Q: What does GGA-PBE give for AlTi (P-6m2, no. 187) (+2% biaxial strain in the (0001) plane)?
A: The lattice parameter a is 2.937 Å, the unit-cell parameter c is 4.586 Å, the volumetric mass density is 3.628 g/cm³, the average distance from each atom to its closest neighbor is 2.852 Å, the shortest bond length from Al to its first coordination sphere is 2.852 Å and the d$_{max}$ from Al to its first coordination shell is 2.937 Å.
Experimentally, unstrained AlTi (γ, L1_0, P4/mmm) has a density of 3.837 g/cm³.

Task: estimate the GGA-PBE result for Ga$_3$InP$_4$ (R3m, no. 160) (+1.2% uniaxial strain along [1-100]).
Answer: lattice parameter a 4.003 Å, unit-cell parameter c 38.96 Å, volumetric mass density 4.158 g/cm³, average distance from each atom to its closest neighbor 2.402 Å, shortest bond length from P to its first coordination sphere 2.373 Å and d$_{max}$ from P to its first coordination shell 2.570 Å

Q: What does PBE+D3(BJ) give for Cd2I3Cl (R-3m) (+0.8% biaxial strain in the (0001) plane)?
A: The lattice parameter a is 8.357 Å, the unit-cell parameter c is 20.16 Å, the volumetric mass density is 5.238 g/cm³, the average distance from each atom to its closest neighbor is 2.885 Å, the shortest bond length from I to its first coordination sphere is 2.974 Å and the d$_{max}$ from I to its first coordination shell is 2.981 Å.

Task: estimate the GGA-PBEsol result for Cr$_3$KO$_8$ (C2/m, no. 12) (+1% uniaxial strain along [001]).
Answer: lattice parameter a 8.605 Å, unit-cell parameter b 5.410 Å, unit-cell parameter c 7.695 Å, volumetric mass density 3.003 g/cm³, average distance from each atom to its closest neighbor 1.763 Å and shortest bond length from Cr to its first coordination sphere 1.608 Å
Measurements on Cr3KO8 (C2/m) find a = 8.572, b = 5.463, c = 7.623 Å (X-ray powder diffraction, on the paper's own axes).

Q: What does GGA-PBE give for orthorhombic PtSi (Pnma) (+3% uniaxial strain along [100])?
A: The lattice parameter a is 5.830 Å, the unit-cell parameter b is 3.578 Å, the unit-cell parameter c is 5.963 Å, the volumetric mass density is 11.92 g/cm³, the average distance from each atom to its closest neighbor is 2.447 Å and the shortest bond length from Si to its first coordination sphere is 2.447 Å.
Measurements on PtSi (Pnma) find a = 5.595, b = 3.603, c = 5.932 Å (diffraction, on the paper's own axes). Measurements on unstrained PtSi (Pnma) find a density of 12.4 g/cm³ (300 K).

Task: estimate the GGA-PBEsol result for WMoC (P3m1) (-4.5% uniaxial strain along [1-100]).
Answer: lattice parameter a 2.933 Å, unit-cell parameter c 4.723 Å, volumetric mass density 13.43 g/cm³, average distance from each atom to its closest neighbor 2.081 Å, shortest bond length from Mo to its first coordination sphere 2.078 Å and d$_{max}$ from Mo to its first coordination shell 2.103 Å

Q: What does PBE+D3(BJ) give for HAsS$_3$ (R-3, no. 148)?
A: The lattice parameter a is 5.670 Å, the unit-cell parameter c is 17.49 Å, the volumetric mass density is 3.522 g/cm³ and the average distance from each atom to its closest neighbor is 1.988 Å.

Q: What does GGA-PBEsol give for GaAlP2 (P-4m2) (+1.5% uniaxial strain along [001])?
A: The lattice parameter a is 3.840 Å, the unit-cell parameter c is 5.533 Å, the volumetric mass density is 3.229 g/cm³, the average distance from each atom to its closest neighbor is 2.365 Å, the shortest bond length from Al to its first coordination sphere is 2.369 Å and the d$_{max}$ from Al to its first coordination shell is 2.369 Å.

Q: What does GGA-PBE give for Ga$_8$ZnV$_2$La$_2$ (I4/mmm, no. 139)?
A: The lattice parameter a is 4.305 Å and the unit-cell parameter c is 27.82 Å.

Q: What does r²SCAN give for tetragonal Ruddlesden-Popper Hf$_2$Sr$_3$O$_7$ (I4/mmm, no. 139) (at 1.5 GPa)?
A: The lattice parameter a is 4.082 Å, the unit-cell parameter c is 20.83 Å, the volumetric mass density is 7.002 g/cm³, the average distance from each atom to its closest neighbor is 2.177 Å, the shortest bond length from Hf to its first coordination sphere is 2.041 Å and the d$_{max}$ from Hf to its first coordination shell is 2.070 Å.

Task: estimate the GGA-PBE result for In$_2$Ni$_4$MnSc (R-3m, no. 166) (+1.5% biaxial strain in the (0001) plane).
Answer: lattice parameter a 4.432 Å, unit-cell parameter c 21.21 Å, volumetric mass density 7.792 g/cm³, average distance from each atom to its closest neighbor 2.600 Å, shortest bond length from Ni to its first coordination sphere 2.564 Å and d$_{max}$ from Ni to its first coordination shell 3.212 Å

Task: estimate the PBE+D3(BJ) result for α-HgS (-3% biaxial strain in the (0001) plane) (remark: doubtful).
Answer: lattice parameter a 4.040 Å
Experiment gives unstrained HgS (α, cinnabar, P3121) a = 4.149, c = 9.495 Å.

Q: What does GGA-PBE give for MnErGe$_3$ (P6$_3$/mmc, no. 194)?
A: The lattice parameter a is 6.096 Å and the unit-cell parameter c is 5.558 Å.

Q: What does GGA-PBEsol give for NiSc$_3$C$_4$ (Immm, no. 71)?
A: The lattice parameter a is 3.420 Å, the unit-cell parameter b is 4.329 Å, the unit-cell parameter c is 11.77 Å, the volumetric mass density is 4.604 g/cm³ and the average distance from each atom to its closest neighbor is 1.863 Å.
Experiment gives NiSc3C4 (Immm) a = 3.411, b = 4.391, c = 11.923 Å (single crystal, single-crystal X-ray diffraction, on the paper's own axes).

Task: estimate the GGA-PBE result for Nb2CoInS2 (Pm).
Answer: lattice parameter a 5.252 Å, unit-cell parameter b 3.288 Å, unit-cell parameter c 6.137 Å, volumetric mass density 7.044 g/cm³, average distance from each atom to its closest neighbor 2.349 Å and lattice angle β of the conventional cell 109.5 degrees

Task: estimate the GGA-PBE result for Mg2Zn2TeSe3 (Fmm2) (+1.5% biaxial strain in the (001) plane).
Answer: lattice parameter a 8.561 Å, unit-cell parameter b 8.601 Å, unit-cell parameter c 11.78 Å, volumetric mass density 4.165 g/cm³, average distance from each atom to its closest neighbor 2.559 Å and shortest bond length from Zn to its first coordination sphere 2.511 Å

Task: estimate the GGA-PBEsol result for a sheet of HfZrSe4 (+3% uniaxial strain along a shortest lattice vector).
Answer: lattice parameter a 3.845 Å, unit-cell parameter b 6.402 Å, average distance from each atom to its closest neighbor 2.658 Å, out-of-plane distance between the outermost atoms 3.114 Å, shortest bond length from Hf to its first coordination sphere 2.649 Å and d$_{max}$ from Hf to its first coordination shell 2.679 Å

Q: What does GGA-PBEsol give for Mo$_7$WN$_8$ (P-6m2, no. 187) (-1% uniaxial strain along [1-100])?
A: The lattice parameter a is 2.814 Å, the unit-cell parameter c is 22.68 Å, the volumetric mass density is 10.26 g/cm³, the average distance from each atom to its closest neighbor is 2.136 Å, the shortest bond length from Mo to its first coordination sphere is 2.121 Å and the d$_{max}$ from Mo to its first coordination shell is 2.226 Å.

Q: What does r²SCAN+D3(BJ) give for TiHfS$_4$ (P-3m1, no. 164) (+1% biaxial strain in the (0001) plane)?
A: The lattice parameter a is 3.558 Å, the unit-cell parameter c is 11.48 Å, the volumetric mass density is 4.678 g/cm³, the average distance from each atom to its closest neighbor is 2.487 Å, the shortest bond length from Hf to its first coordination sphere is 2.520 Å and the d$_{max}$ from Hf to its first coordination shell is 2.520 Å.

Q: What does GGA-PBEsol give for GaIn$_2$P$_3$ (Imm2, no. 44) (+1.6% uniaxial strain along [010])?
A: The lattice parameter a is 4.042 Å, the unit-cell parameter b is 12.34 Å, the unit-cell parameter c is 5.696 Å, the volumetric mass density is 4.585 g/cm³, the average distance from each atom to its closest neighbor is 2.426 Å and the shortest bond length from In to its first coordination sphere is 2.530 Å.

Task: estimate the GGA-PBEsol result for In2GaN3 (P3m1) (-1.5% biaxial strain in the (0001) plane).
Answer: lattice parameter a 3.365 Å, unit-cell parameter c 16.91 Å, volumetric mass density 6.834 g/cm³, average distance from each atom to its closest neighbor 2.034 Å, shortest bond length from Ga to its first coordination sphere 1.921 Å and d$_{max}$ from Ga to its first coordination shell 2.030 Å

Task: estimate the GGA-PBEsol result for CuMnO2 (C2/m) (remark: not the ground state).
Answer: lattice parameter a 5.535 Å, unit-cell parameter b 2.879 Å, unit-cell parameter c 5.847 Å, volumetric mass density 5.520 g/cm³, average distance from each atom to its closest neighbor 1.849 Å and lattice angle β of the conventional cell 103.6 degrees
Experiment gives CuMnO2 (C2/m) a = 5.592, b = 2.883, c = 5.892 Å (on the paper's own axes) and a density of 5.38 g/cm³ (crednerite).

Task: estimate the GGA-PBE result for SnPbSTe (Pmmn, no. 59).
Answer: lattice parameter a 4.361 Å, unit-cell parameter b 6.247 Å, unit-cell parameter c 8.773 Å, volumetric mass density 6.748 g/cm³, average distance from each atom to its closest neighbor 2.994 Å and shortest bond length from S to its first coordination sphere 2.892 Å

Q: What does r²SCAN give for Au$_3$Pd (I4/mmm, no. 139) (+0.75% uniaxial strain along [001])?
A: The lattice parameter a is 4.112 Å, the unit-cell parameter c is 7.985 Å, the volumetric mass density is 17.15 g/cm³, the average distance from each atom to its closest neighbor is 2.866 Å, the shortest bond length from Pd to its first coordination sphere is 2.866 Å and the d$_{max}$ from Pd to its first coordination shell is 2.908 Å.